DFT results

LDA+U gives VClBr3 in Pmn21 (at 4 GPa) a maximum atom-resolved spin moment of 1.070 μB. HSE gives 1T-vanadium disulfide a maximum atom-resolved spin moment of 1.162 μB. When BiFeO3 (R3c) is measured, the ordered moment is 3.9 μB (for Fe, give or take 0.2, including the spin that spreads onto neighbouring oxygen, at 5 K, by inelastic neutron scattering, on a single crystal). SCAN+rVV10 predicts that rhombohedral bismuth ferrite (-1% (0001) biaxial strain) has a maximum atom-resolved spin moment of 3.953 μB, a strain energy of 2.924 meV per atom and a ⟨σ∥⟩ (tension positive) of -3.383 GPa. LDA predicts that TiVBr6 (titanium vanadium bromide) in P-31m has a maximum atom-resolved spin moment of 2.037 μB. r²SCAN gives barium hexafluoroiridate(IV) in R-3m (-0.75% (11-20) biaxial strain) (remark: doubtful: the cells may be in different spin or electronic states, so their differences needn't come from the stated change) a maximum atom-resolved spin moment of 0.597 μB, a strain energy of -14.90 meV per atom and a ⟨σ∥⟩ (tension positive) of -0.662 GPa. HSE gives Eu2O2Se in P-3m1 (-3% uniaxial strain along [11-20]) a maximum atom-resolved spin moment of 5.968 μB, a strain energy of 7.612 meV per atom and a longitudinal stress in uniaxial tension (+) or compression (−) of -4.527 GPa. GGA-PBEsol gives MoKCs2BrF5 in I4mm (-1.5% (001) biaxial strain) a maximum atom-resolved spin moment of 1.871 μB, a strain energy of 1.196 meV per atom and a ⟨σ∥⟩ (tension positive) of -0.483 GPa. LDA gives NaLi2MoF6 (sodium lithium molybdenum fluoride) in R-3 ([0001] axis strained uniaxially by -1.5%) a maximum atom-resolved spin moment of 2.482 μB. SOGGA gives CoNbO3 (cobalt niobium oxide) in R-3 a maximum atom-resolved spin moment of 1.853 μB. r²SCAN gives RuBaAsO6 in P312 (remark: not the ground state) a maximum atom-resolved spin moment of 1.734 μB. rVV10+U gives defect chalcopyrite manganese thiogallate (-1.5% (001) biaxial strain) a maximum atom-resolved spin moment of 4.507 μB. r²SCAN gives Ca2MnO3 (calcium manganese oxide) in P-3m1 a maximum atom-resolved spin moment of 4.442 μB. GGA-PBEsol gives intermetallic Mn2CoAl in F-43m ([001] axis strained uniaxially by -0.5%) (remark: doubtful) a maximum atom-resolved spin moment of 2.393 μB, a strain energy of 0.171 meV per atom and a longitudinal stress in uniaxial tension (+) or compression (−) of -0.993 GPa. r2SCAN+rVV10 predicts that MnGe2I6 in C2/m has a maximum atom-resolved spin moment of 4.630 μB. MS1 predicts that OsNO2F6 in Cmmm (at 6 GPa) (remark: doubtful: differences from other cells or methods may come from unequal k-meshes, smearings or other settings) has a maximum atom-resolved spin moment of 2.228 μB. N12-SX gives Fe2BiNbO6 (iron bismuth niobium oxide) in R3 a maximum atom-resolved spin moment of 3.613 μB. rev-vdW-DF2 gives CuAgAsO4 in I-4 (+4.5% [100]/[001] shear strain) a maximum atom-resolved spin moment of 0.535 μB. PBEsol+SOC predicts that MnCdCl2 in C2/m has a maximum atom-resolved spin moment of 4.279 μB and a maximum absolute site-resolved orbital moment m_orb of 0.008 μB. HISS predicts that ZrNb2ReS8 (zirconium niobium rhenium sulfide) in P3m1 (+1.6% (0001) biaxial strain) has a maximum atom-resolved spin moment of 0.688 μB. HSE predicts that TiCrSi3C5 in P3m1 (+1% (0001) biaxial strain) has a maximum atom-resolved spin moment of 2.124 μB, a strain energy of 3.150 meV per atom and a ⟨σ∥⟩ (tension positive) of 4.513 GPa. In the lab, Ni2GeO4 (Fd-3m) shows an ordered moment of 2.2 μB (spinel, for Ni, neutron diffraction). mTASK gives spinel nickel germanate a maximum atom-resolved spin moment of 1.724 μB. r2SCAN+D3(BJ)-ATM predicts that K2VBr3F in Immm (on the lattice of K2VCl3F) has a maximum atom-resolved spin moment of 2.338 μB. HSE gives Fe5S4 (iron sulfide) in I4/m a maximum atom-resolved spin moment of 3.409 μB. TASK predicts that FeInF6 (iron indium fluoride) in R-3 (remark: not the ground state) has a maximum atom-resolved spin moment of 4.401 μB.